Simulation summary

monoclinic Ba2ScTcO6 (C2/m); r²SCAN; mean atomic volume: 14 Å3/atom
CaMg9Al3 (C2/m); r²SCAN; mean atomic volume: 22 Å3/atom
tetragonal MnNi2AgN (P4/mmm); r²SCAN; mean atomic volume: 12 Å3/atom
monoclinic LaAgBr4 (C2/m); r2SCAN+rVV10; mean atomic volume: 32 Å3/atom
antiferroelectric potassium cyanide; r²SCAN; mean atomic volume: 23 Å3/atom
3R-niobium disulphide; r2SCAN+rVV10; mean atomic volume: 20 Å3/atom
CaIrInGa (C2/m); r²SCAN; mean atomic volume: 21 Å3/atom
monoclinic Cu(NH3)2CO3 (P21/c); r2SCAN+rVV10; mean atomic volume: 8 Å3/atom [measured: volume = 8.48 Å³/atom (diffraction)]
Rb2Au3Tl (Pmma); r²SCAN; mean atomic volume: 30 Å3/atom [measured: volume = 28.76 Å³/atom (293 K, diffraction)]
hexagonal SrAu3Bi3 (P63/m); r2SCAN+rVV10; mean atomic volume: 27 Å3/atom
Na4TlF5 (C2/m); r²SCAN; mean atomic volume: 14 Å3/atom
orthorhombic Nb2NiB2 (Cmmm); r²SCAN; mean atomic volume: 11 Å3/atom
triclinic Na4CuMo3O12 (P-1); r2SCAN+U; mean atomic volume: 14 Å3/atom [measured: volume = 14.29 Å³/atom (diffraction)]
triclinic Tl3Fe2Br8 (P1); r2SCAN+U+rVV10; mean atomic volume: 33 Å3/atom
AgMnInTe3 (Cm); r2SCAN+rVV10; mean atomic volume: 33 Å3/atom
orthorhombic Hf3RhCu2 (Cmmm); r²SCAN; mean atomic volume: 17 Å3/atom
tetragonal Sc4HfRu5 (P4/mmm); r²SCAN; mean atomic volume: 16 Å3/atom
trigonal Mg3Cu2Zn2P4 (P-3m1); r²SCAN; mean atomic volume: 16 Å3/atom
Ni9GeAs2 (P4/mmm); r²SCAN; mean atomic volume: 11 Å3/atom
RbAuBr4 (P21/c); r2SCAN+rVV10; mean atomic volume: 33 Å3/atom [measured: volume = 33.87 Å³/atom (diffraction)]
LaRh5 (Imma); r²SCAN; mean atomic volume: 17 Å3/atom
triclinic AuV2O6 (P-1); r2SCAN+U; mean atomic volume: 14 Å3/atom
RuAsTe (P21); r²SCAN; mean atomic volume: 20 Å3/atom
monoclinic Ge(SO4)2·2H2O (P21/c); r2SCAN+rVV10; mean atomic volume: 10 Å3/atom
orthorhombic Fr2TlAs (Amm2); r2SCAN+rVV10; mean atomic volume: 44 Å3/atom
rhombohedral Ta12Cr (R-3m); r²SCAN; mean atomic volume: 18 Å3/atom
cubic CoSeS (P213); r²SCAN; mean atomic volume: 16 Å3/atom
triclinic C9H7Cl2NO (P-1); r2SCAN+rVV10; mean atomic volume: 11 Å3/atom [measured: volume = 11.11 Å³/atom (183 K, diffraction)]
monoclinic Sr2Ni2Ge2N (C2/m); r²SCAN; mean atomic volume: 19 Å3/atom
Yb3SbI2Br (P4/mmm); r2SCAN+rVV10; mean atomic volume: 33 Å3/atom
monoclinic PdPtGa2 (P21); r²SCAN; mean atomic volume: 15 Å3/atom
rhombohedral Ac2SiI2 (R-3m); r2SCAN+rVV10; mean atomic volume: 41 Å3/atom